DFT results

Sr2Ca3Ga4 in P2_1/c, no. 14; r2SCAN; strontium electric field gradient (V_zz): 5.44 ×10²¹ V/m²; asymmetry parameter η of the Sr EFG tensor: 0.69; abs(C_Q) for Sr: 40.1 MHz; highest NQR transition frequency for Sr: 6.43 MHz
Ta2BC in Cmcm, no. 63; r2SCAN; volume: 11.3 Å3/atom
Ca3YCo8P8 in P4/mmm; r2SCAN; plasma frequency ω_p: 3.80 eV; root-mean-square Fermi velocity: 4.37 ×10⁵ m/s; interconnect figure of merit ρλ: 15.7 ×10⁻¹⁶ Ω m²; minimum unscreened plasma frequency: 3.66 eV; plasma frequency along the direction where it is highest: 3.87 eV; ρλ product along the best axis: 15.0 ×10⁻¹⁶ Ω m²
Sr2NpTiO6 in C2/m, no. 12; r2SCAN+U; number of electrons in occupied 6d states per Np atom: 1.6; neptunium 6d band centre (filled states only, valence band top at zero): -4.15 eV; number of electrons in occupied 5f states per Np atom: 3.8; neptunium 5f band centre (filled states only, valence band top at zero): -0.98 eV; number of electrons in occupied 3d states per Ti atom: 1.9; titanium 3d band centre (filled states only, valence band top at zero): -4.30 eV
Hf4Ir2Cu3 in P-3m1, no. 164; r2SCAN; plasma frequency ω_p: 3.54 eV; root-mean-square Fermi velocity: 4.00 ×10⁵ m/s; interconnect figure of merit ρλ: 16.5 ×10⁻¹⁶ Ω m²; minimum unscreened plasma frequency: 2.71 eV; plasma frequency along the direction where it is highest: 3.89 eV; ρλ product along the best axis: 14.3 ×10⁻¹⁶ Ω m²
ScNi3Ge2 in P6/mmm, no. 191; r2SCAN; enthalpy of formation: -0.48 eV/atom
Ni2NbSn in P63/mmc; r2SCAN; interband imaginary permittivity ε″ at 0.5 eV: 18; interband imaginary permittivity ε″ at 0.75 eV: 16; interband imaginary permittivity ε″ at 1 eV: 31; interband imaginary permittivity ε″ at 1.25 eV: 25; interband imaginary permittivity ε″ at 1.5 eV: 18; interband imaginary permittivity ε″ at 2 eV: 30
half-Heusler titanium nickel tin in F-43m, no. 216; r2SCAN; ratio of bulk modulus to shear modulus: 1.79; compressional wave velocity: 5.74 km s⁻¹; shear-wave speed c_s: 3.25 km s⁻¹; mean sound velocity v_m: 3.61 km s⁻¹; Debye temperature: 417 K; minimum lattice thermal conductivity κ_min: 1.0 W m⁻¹ K⁻¹; vs experiment: Debye temperature 417 K (calorimetric, low-temperature specific heat)
ZrMoSi in Pnma, no. 62; r2SCAN; interband imaginary permittivity ε″ at 0.5 eV: 70; interband imaginary permittivity ε″ at 0.75 eV: 43; interband imaginary permittivity ε″ at 1 eV: 33; interband imaginary permittivity ε″ at 1.25 eV: 26; interband imaginary permittivity ε″ at 1.5 eV: 24; interband imaginary permittivity ε″ at 2 eV: 24
C14H18Cu2N2O14 in P-1, no. 2; r2SCAN+rVV10; site-averaged Cu spin moment (incl. induced contributions): 1 μB
Rb3Sc(AsO4)2 in P-3m1, no. 164; r2SCAN; volume: 16.3 Å3/atom
Cd2GeSiAs4 in I-4; r2SCAN + SOC; energy separation between the VBM and the split-off band: 0.30 eV; spin splitting of the valence band: 7 meV; k-linear spin-splitting coefficient of the valence band: 0.33 eV Å; spin splitting of the conduction band: 0.00 meV
ScFe2Pd8 in C2/m, no. 12; r2SCAN + SOC; magnetic anisotropy constant K: 0.34 MJ/m³; magneto-crystalline anisotropy energy E_MCA: 0.17 meV per magnetic atom; anisotropy field: 1.5 T; hardness parameter κ: 1.17; theoretical maximum energy product: 62 kJ/m³; spin magnetisation: 0.56 T
DyZnAl in P63/mmc; r2SCAN; shear modulus μ: 59.8 GPa; Young's modulus (Y): 143 GPa; Poisson coefficient: 0.19; density ρ: 6.90 g/cc; bulk modulus: 74.7 GPa; universal anisotropy index (5G_V/G_R + K_V/K_R − 6): 0.52
AcAlV2O8 in P-3m1; r2SCAN; conduction-band density-of-states effective mass: 15 mₑ; 300 K effective density of conduction-band states N_C: 1.5e+21 cm^-3; energy separation between the two lowest conduction bands: 0.00 eV; hole effective mass: 2.1 mₑ; density of states effective mass of holes: 3.5 mₑ; hole effective density of states (Nv) at 300 K: 1.7e+20 cm^-3
NaCo2InF8 in Cmmm, no. 65; r2SCAN+U; effective mass of holes in the a direction: 20 mₑ; hole effective mass along [010]: 47 mₑ